According to DFT-HSE06, Ruddlesden–Popper Sr3Ti2O7 (No. 139) has a calculated energy band gap of 3.43 eV. Experiment gives it an optical gap of 3.22 eV (taken as an indirect gap, at an unstated temperature, by photocurrent spectroscopy).
At the HISS+SOC level, Hf3Ti3CoSeS (No. 174) ((0001) biaxial strain, ε = -0.8%) shows a calculated energy band gap of 0.00 eV.